Simulation summary

DFT (r2SCAN) gives Ca3Cu8Ga [R3m] a plasma frequency ωp of 3.56 eV, an rms electron group velocity at EF of 4.20 ×10⁵ m/s, a ρ·λ of 18.6 ×10⁻¹⁶ Ω m², a minimum plasma frequency of 3.35 eV, a maximum Drude plasma frequency of 3.94 eV and a ρλ product along the best axis of 17.0 ×10⁻¹⁶ Ω m².
DFT (r2SCAN) predicts that tetragonal scandium zirconium nitride ScZr₄N₄ [I4/m, tetragonal] has a plasma frequency ωp of 3.99 eV, an rms electron group velocity at EF of 4.65 ×10⁵ m/s, a ρ·λ of 15.8 ×10⁻¹⁶ Ω m², a minimum plasma frequency of 3.53 eV, a maximum Drude plasma frequency of 4.77 eV and a ρλ product along the best axis of 12.7 ×10⁻¹⁶ Ω m².
DFT (r2SCAN) predicts that orthorhombic intermetallic Pd₃Cu₂Au₃ [Pmmm, orthorhombic] has an abs. cross section per particle volume (small sphere in water, 400–700 nm) of 20 μm²/μm³ and an abs. cross section per particle volume (small sphere in water, 700–1350 nm) of 5.3 μm²/μm³.
r2SCAN+rVV10 shifted to the HSE06 gap predicts that rhombohedral rubidium bismuth neptunium sulfide Rb₄BiNp₃S₈ [R3̄m, rhombohedral] has a computed absorption onset relative to the band gap of 0.04 eV, an optical absorption edge at 10 μm⁻¹ (direct transitions only) of 1.91 eV, a 589 nm absorption coefficient due to k-conserving transitions of 17 per μm and a η_max of an ideal 0.5 μm thick solar cell (direct transitions only) of 28.9 %.
r2SCAN+rVV10 predicts that triclinic CsKNbSeS₂ [P1̄, triclinic] has a ΔEf of -1.39 eV atom⁻¹.
DFT (r2SCAN) predicts that Y4CoPt3 [Pmm2] has a ρλ along the worst axis of 33.4 ×10⁻¹⁶ Ω m² and a degree of spin polarization of the current of 39 %.
hybrid DFT (HSE06) gives monoclinic yttrium chromite [C2/c, monoclinic] a computed Eg^dir of 4.45 eV.
r2SCAN+rVV10 gives monoclinic (H₃O)Cl·H₂O [P2₁/c, monoclinic] a shear modulus of elasticity of 8.7 GPa, a Young's modulus of 22.8 GPa, a Poisson's ratio (μ) of 0.31, a crystal density of 1.59 g/cm^3, a bulk modulus B of 19.3 GPa and a universal elastic anisotropy (AU) of 0.75. As measured, it has a density of 1.46 g/cm³ (solid).
DFT (r2SCAN) gives tetragonal intermetallic MnRh₅Al₄ [P4/mmm, tetragonal] a spectral reflectance R(λ) at 450 nm of 46 %, a spectral reflectance R(λ) at 550 nm of 51 %, a spectral reflectance R(λ) at 633 nm of 53 % and a spectral reflectance R(λ) at 650 nm of 53 %.
DFT (r2SCAN) predicts that CoPd5P [P4/mmm] has a μ_0M_s of 0.33 T and a Fermi-level spin polarization of 13 %.
DFT (r2SCAN) gives orthorhombic intermetallic Ti₂Zn₅Al [Pbam, orthorhombic] a Re εr at 633 nm wavelength of 1.8 and an imaginary part of the dielectric function at 633 nm of 16.
r2SCAN+rVV10 gives C16H19OP [Pc] an electron DOS effective mass of 2.8 m0, a conduction band effective density of states Nc at room temperature of 1.2e+20 cm^-3, an energy offset of the second conduction band from the first of 0.17 eV, a hole effective mass of 12 m0, a density of states effective mass of holes of 8.0 m0 and an effective valence band density of states (300 K) of 5.6e+20 cm^-3.
DFT (r2SCAN) predicts that tetragonal intermetallic Ca₂Pd₃AgSn₄ [P4̄m2, tetragonal] has a L* (CIELAB colour) of 84, a CIE 1976 a* coordinate of -2, a CIELAB b* of 21 and a C* (CIELAB color) of 21.
DFT (r2SCAN) predicts that hexagonal intermetallic Ca₂Pd₇Al₁₂ [P6̄, hexagonal] has a ⟨q_Bader⟩(Ca) of 1.40 e, a ⟨q_Bader⟩(Pd) of -2.87 e and a ⟨q_Bader⟩(Al) of 1.44 e.
r2SCAN+rVV10 gives hexagonal Cs₃K₃Te₂Se₄ [P6̄2m, hexagonal] a convex hull distance ΔE_hull of 45 meV atom⁻¹, a cohesive energy per atom of 2.83 eV atom⁻¹, a crystal density of 3.60 g/cm^3 and a formation energy per atom including spin-orbit coupling of -1.085 eV atom⁻¹.
r2SCAN+U predicts that triclinic Co(SO₄)₂ [P1, triclinic] has an absolute difference between majority- and minority-spin VBM energies of 0.11 eV and a fully spin-polarised energy range at the bottom of the conduction band of 0.79 eV.
r2SCAN+U predicts that tetragonal gallium chromium tungsten oxide GaCrWO₆ [P4₂nm, tetragonal] has a n(Ga 4s) per atom summed over filled states of 0.5, a centroid of the occupied Ga 4s PDOS (E_VBM = 0) of -6.80 eV, a n(Ga 4p) per atom summed over filled states of 0.7, a centroid of the occupied Ga 4p PDOS (E_VBM = 0) of -4.96 eV, a n(Cr 3d) per atom summed over filled states of 4.0 and a centroid of the occupied Cr 3d PDOS (E_VBM = 0) of -2.12 eV.
DFT (r2SCAN) gives monoclinic intermetallic CoNi [C2/m, monoclinic] a Re εr at 633 nm wavelength of -9.6 and an imaginary part of the dielectric function at 633 nm of 21.
r2SCAN+rVV10 gives trigonal copper indium diselenide [P3m1, trigonal] a bulk-to-shear modulus ratio of 3.30, a speed of longitudinal sound waves of 3.83 km s⁻¹, a transverse acoustic velocity of 1.78 km s⁻¹, an average sound velocity of 2.00 km s⁻¹, a Debye temperature of 206 K and a minimum lattice thermal conductivity κ_min of 0.49 W m-1 K-1. Experimentally, CuInSe2 (I-42d) has a transverse speed of sound of 1.982 km/s (polycrystal, 295 K, ultrasonic pulse-echo) and a mean speed of sound of 2.229 km/s (polycrystal, 295 K, ultrasonic pulse-echo). Experimentally, CuInSe2 (chalcopyrite, I-42d) has a Debye temperature of 218 K. Experimentally, CuInSe2 (diamond-like, I-42d) has a longitudinal speed of sound of 3.77 km/s (literature experiment).
DFT (r2SCAN) gives FeNi5Cu2 [I4/mmm] a density of states at the Fermi energy of 0.53 per eV per atom.
DFT (r2SCAN) gives tetragonal gadolinium tantalum silicide GdTaSi [P4/nmm, tetragonal] a m(Gd) of 7.28 μ_B, a m(Ta) of -0.04 μ_B and a m(Si) of -0.06 μ_B.
DFT (r2SCAN) gives rhombohedral Rh₄SiP [R3̄m, rhombohedral] a width of the hyperbolic region of 0.00 eV and an average interband ε₂ between 800 and 2500 nm of 20.
r2SCAN+U+rVV10 gives monoclinic MnAl₂I₆Br₂ [C2/m, monoclinic] an electron effective mass along [101] of 2.5 m0, an effective electron mass at 22° to the c direction of 3.6 m0 and an electron m* (∥ b) of 4.3 m0.
DFT (r2SCAN) gives orthorhombic hafnium titanium boride HfTiB₄ [Immm, orthorhombic] a principal component of the electric field gradient at the hafnium site of 8.64 ×10²¹ V/m², a ηQ(Hf) of 0.14, a magnitude of CQ(Hf) of 704 MHz, a Hf NQR frequency ν_NQR (highest line) of 151 MHz, a principal component of the electric field gradient at the titanium site of 2.50 ×10²¹ V/m² and a ηQ(Ti) of 0.07.